CaLaPd in I4mm by HISS+SOC → density of states within about 0.2 eV of the Fermi energy 0.724 states/eV per atom, average electron speed at the Fermi level 4.238 10⁵ m/s
NaSrAlH₆ in F4̄3m by OFR2 → theoretical direct band gap 2.893 eV
TaWS₃Se in P3m1 by r2SCAN+D3(BJ) → density ρ 7.732 g/cm³, average nearest-neighbour interatomic distance 2.455 Å, lattice constant a 3.273 Å, c lattice constant 12.49 Å, average nearest-neighbor distance at the 6-coordinate W site 2.429 Å
BaCuO₂ (barium cuprate) in Cmcm by r2SCAN meta-GGA → lowest optical phonon frequency at Γ (imaginary shown as negative) 68.92 cm⁻¹
HfSSe in P3m1, -2% biaxial strain in the (0001) plane by r2SCAN+D3(BJ) → strain perpendicular to the (0001) plane 0.829 %
Ba₆ZrSe₂S₆ in Fm3̄m by DFT (PBEsol) → VRH shear modulus G 24.28 GPa, E_VRH 61.24 GPa, elastic stiffness constant C11 93.46 GPa, elastic stiffness constant C12 17.36 GPa, elastic stiffness constant C44 17.83 GPa, highest zone-center phonon frequency of the computed cell 281.4 cm⁻¹
BaBi2O4 in R-3m by vdW-DF3-opt1 → theoretical direct band gap 2.075 eV
Rb₂SrCdCl₆ in Fm3̄m by r2SCAN meta-GGA → electron effective mass 0.41 mₑ
CsPbCO₃F in P6̄m2 by PBEsol0 → lowest optical phonon frequency at Γ (imaginary shown as negative) -83.13 cm⁻¹
K₂MoOBr₅ in I4mm by DFT (PBEsol) → theoretical band gap Eg 0.41 eV
In₃BN₂P₂ in Pm by PET-OMat-S (machine-learned potential) → V/N 17.2 Å³ per atom
Mg₂GeO₄ (magnesium orthogermanate) in P3̄m1 by HSE06+BSE → binding energy of the first direct exciton 0.931 eV, real part of the complex refractive index at 589 nm with excitonic effects 1.800; vs experiment: Mg2GeO4 (Fd-3m): refractive index = 1.769 (powder, at 589 nm, grain immersion in white light)
TiCo4Ge3 in I4/mmm by r2SCAN meta-GGA (remark: doubtful) → elastic stiffness constant C44 34.75 GPa, Poisson's ratio (Voigt–Reuss–Hill average) 0.370, longitudinal wave velocity of the polycrystalline aggregate 5.446 km/s, vt (polycrystal) 2.475 km/s, ΘD (elastic) 360.9 K
ZrTiAs in I4/mmm, at 5 GPa by r2SCAN meta-GGA → density of states within about 0.2 eV of the Fermi energy 0.473 states/eV per atom
Lu₂AgP₂O in C2/m by MACE-MPA-0 (machine-learned potential) → bulk modulus K 99 GPa
Be₂GeSiP₄ in I4̄ by r2SCAN meta-GGA → mh* (harmonic average over directions) 0.284 mₑ